Calculations on a 2D sheet of S₄SnZr with HSE06 yield a calculated bandgap energy of 1.19 eV.
With HSE06, we obtain for the (112̄0) face of Br₃CsSr (R3c) (slab thickness = 4.2 Å) a calculated bandgap energy of 5.00 eV.
With HISS, we obtain for the (100) face of tetragonal CoO₆Sr₂W (slab thickness = 8.3 Å) (remark: not the ground state) a calculated bandgap energy of 2.77 eV.
With r2SCAN, we obtain for Al₂SeSi (I4̄2d) a calculated bandgap energy of 1.45 eV.
With HSE06, we obtain for the (112̄0) face of Mo₃Ta₄ (R3m) (slab thickness = 6.8 Å) a calculated bandgap energy of 0.00 eV.
Calculations on Br₆CsI₃Rb₂ (C2/m) with HSE06 yield a calculated bandgap energy of 2.98 eV.
With HSE06, we obtain for the (010) surface of TiRh6Al5 (Cmmm) (12.6 Å film) a calculated bandgap energy of 0.00 eV.
Calculations on the (100) face of AgMnZn (P4/nmm) (slab thickness = 6.9 Å) with PBEsol (remark: doubtful) yield a calculated bandgap energy of 0.00 eV.
With WC, we obtain for BeGeLiNaSe₄ (I4̄) a calculated bandgap energy of 2.05 eV.
With HSE06, we obtain for the (112̄0) face of F₆IrK (R3̄m) (slab thickness = 3.8 Å) a calculated bandgap energy of 1.95 eV.
With HSE12s, we obtain for the (100) face of Ni₂ScZr₂ (P4/mbm) (slab thickness = 3.6 Å) a calculated bandgap energy of 0.00 eV.
Calculations on F₆LiP (Fm3̄m) with r2SCAN+D4 yield a calculated bandgap energy of 8.92 eV.
Calculations on Ca₂PdPt₂Sr₂ (R3m) with HSE06 yield a calculated bandgap energy of 0.00 eV.
Calculations on Cu4ZnCdSn2S8 (C2) with r2SCAN0 yield a calculated bandgap energy of 2.22 eV.
With PBEsol, we obtain for wurtzite InP (P63mc) a calculated bandgap energy of 0.63 eV. Measurements on InP (P63mc) find a band gap of 1.42 eV (nanostructure, 300 K, photoluminescence).
Calculations on CdV2O6 (Amm2) with DD-RSH-CAM yield a calculated bandgap energy of 5.44 eV.
Calculations on a (100) thin film of F₃KMn (ca. 9 Å thick) with HSE06 (remark: not the ground state) yield a calculated bandgap energy of 3.70 eV.
With r2SCAN, we obtain for CsN₄NbRbV (F4̄3m) a calculated bandgap energy of 1.29 eV.
With LDA, we obtain for a (110) film of Sr2PdAg (about 13 Å thick) a calculated bandgap energy of 0.00 eV.
Calculations on As₂GaIn₂Sb (C2/m) with HSE06 yield a calculated bandgap energy of 0.00 eV.
With vdW-DF-cx, we obtain for the (110) surface of LaPt (Fm-3m) (4.2 Å film) a calculated bandgap energy of 0.00 eV. Measurements on bulk LaPt (Cmcm) find a band gap of 0 eV (a metal, no gap).
With HSE06, we obtain for a (110) thin film of Al₂NiTa (thickness ≈ 8 Å, indices referred to the ordered cell, Ge substituted for the outermost Al) a calculated bandgap energy of 0.00 eV.
With LDA, we obtain for the (100) face of ordered Mg₀.₅Cd₀.₂₅Zn₀.₂₅O (I4̄2m) (slab thickness = 9.4 Å) (remark: doubtful: the gap is so narrow that the bands may be crossed or inverted) a calculated bandgap energy of 0.13 eV.
Calculations on the (010) face of Ag₂CuZn₃ (Cmmm) (slab thickness = 6.3 Å) with HSE06 yield a calculated bandgap energy of 0.00 eV.
With HSE06, we obtain for the (112̄0) face of N₂SZr₂ (P3̄m1) (slab thickness = 5.4 Å) a calculated bandgap energy of 1.72 eV. Measurements on N2SZr2 (P63/mmc) find an optical gap of 2.9 eV (film, nanostructure, 99 nm, ellipsometry).
With HSE06, we obtain for the (101̄0) face of Al₂Sc (P6₃/mmc) (slab thickness = 13.8 Å) a calculated bandgap energy of 0.00 eV. In the lab, bulk Al2Sc (C15 (Cu2Mg type), Fd-3m) shows a band gap of 0 eV (a metal, no gap).
Calculations on the (100) face of CuRhSi₂Zr (I4̄m2) (slab thickness = 5.6 Å) with HISS yield a calculated bandgap energy of 0.00 eV.
With PBEsol, we obtain for Mn5Os (P1) a calculated bandgap energy of 0.00 eV.
With HSE06, we obtain for the (112̄0) face of OSc₃ (P6₃22) (slab thickness = 8.4 Å) a calculated bandgap energy of 0.00 eV.
Calculations on the (001) face of CaO₅Se₂ (C2/c) (slab thickness = 5.4 Å) with HISS yield a calculated bandgap energy of 5.90 eV.
Calculations on PdAu4 (I4/m) with PBEsol yield a calculated bandgap energy of 0.00 eV.
With HSEsol, we obtain for the (111) face of AsFe₃ (Pm3̄m) (slab thickness = 4.1 Å) a calculated bandgap energy of 0.00 eV.